According to LDA, monoclinic Cd₃In₂GeO₈ (space group Cm, #8) (uniaxially strained by -1% along [100]) has a calculated minimum direct band gap of 0.583 eV.
According to HSE06, trigonal ordered Zn₀.₅Cd₀.₅Se (space group P3m1, #156) (+2.4% isotropic strain within the (0001) plane) has a calculated minimum direct band gap of 1.678 eV. When unstrained Zn0.5Cd0.5Se (alloy, F-43m) is measured, the band gap is 2.1 eV (experimental value quoted from Adachi's 2009 compilation).